Simulation summary

* HfPt5 (P-62m): DFT-r2SCAN magnetic moment per atom 0.0 μ_B/atom
* sulvanite-type TaCu3S4: r²SCAN+rVV10 heat of formation -0.7 eV atom⁻¹
* tetragonal ZnKAs (P4/nmm): r²SCAN+rVV10 atomic volume 24 Å³ per atom; vs measured: ZnKAs (P63/mmc): volume = 26.43 Å³/atom (diffraction)
* Zn-doped GaSe (10^16.9 cm⁻³) grown at 900 °C with an anion share of 0.75: r²SCAN log10 of the free hole concentration p in cm⁻³ 16.53, log₁₀(solubility/cm⁻³) 18.83, μ − μ_sat -0.645 eV